How well do first-principles methods describe (NH4)2Fe(C2O4)Cl3·2H2O (P21/m)?

### Volume
| source | value | notes |
|---|---|---|
| r2SCAN+U+rVV10 | 11.25 Å³/atom | calculated |
| lab | 10.74 Å³/atom | 293 K, diffraction |